{"compound": "rutile SnO2", "space_group": "P42/mnm, tetragonal", "method": "DFT-LDA", "volume [A^3/atom]": 11.9, "observed": "volume 11.97 Å³/atom (diffraction)"}
{"compound": "Heusler Ni2MnSn", "space_group": "Fm-3m, cubic", "method": "MS2", "m_spin(Ni) [μB]": 0.00, "m_spin(Mn) [μB]": 3.63}
{"compound": "FeAl2O4", "space_group": "Fd-3m", "method": "hybrid DFT (HSE06)", "remark": "in its own antiferromagnetic order", "net magnetization [Bohr magnetons per atom]": 0.00}
{"compound": "Cs2AgBiBr6", "space_group": "Fm-3m, cubic", "method": "r2SCAN0", "G (polycrystalline average) [GPa]": 9.52, "aggregate Young's modulus [GPa]": 25.3, "ν (polycrystalline)": 0.327, "elastic stiffness constant C11 [GPa]": 41.2, "elastic stiffness constant C12 [GPa]": 16.0, "elastic stiffness constant C13 [GPa]": 16.0, "observed": "Young's modulus 22.6 GPa, C11 40.2 GPa (single crystal, 293 K, Brillouin light scattering), C12 19.4 GPa (single crystal, 293 K, Brillouin light scattering)"}